DFT results

As measured, CaAl2 (Fd-3m) has a Young's modulus of 85.5 GPa (nanoindentation) and a C11 of 97 GPa.
Q: What does PBEsol give for C15 CaAl2 in Fd-3m?
A: The electronic density of states near the Fermi level (within about 0.2 eV) is 0.469 states/eV per atom, the Hill-averaged shear modulus GH is 45.00 GPa, the isotropic Young's modulus in the Voigt–Reuss–Hill (VRH) scheme is 107.7 GPa, the C11 is 118.0 GPa, the C12 is 29.85 GPa and the C44 is 45.62 GPa.

Task: estimate the PBEsol result for VFeCoGe in F-43m (-2.25% uniaxial strain along [111], other dimensions held).
Answer: electronic density of states near the Fermi level (within about 0.2 eV) 0.530 states/eV per atom, ⟨vF⟩ 1.868 10⁵ m/s, electron spin polarization in an energy window around EF 78.96 % and largest atomic spin magnetic moment 1.089 μ_B

Task: estimate the optB86b-vdW result for GeSSe in P3m1.
Answer: electronic density of states near the Fermi level (within about 0.2 eV) 0.218 states/eV per atom

Q: What does PBE+rVV10L give for Cu6CTe in P-6m2?
A: The electronic density of states near the Fermi level (within about 0.2 eV) is 0.193 states/eV per atom.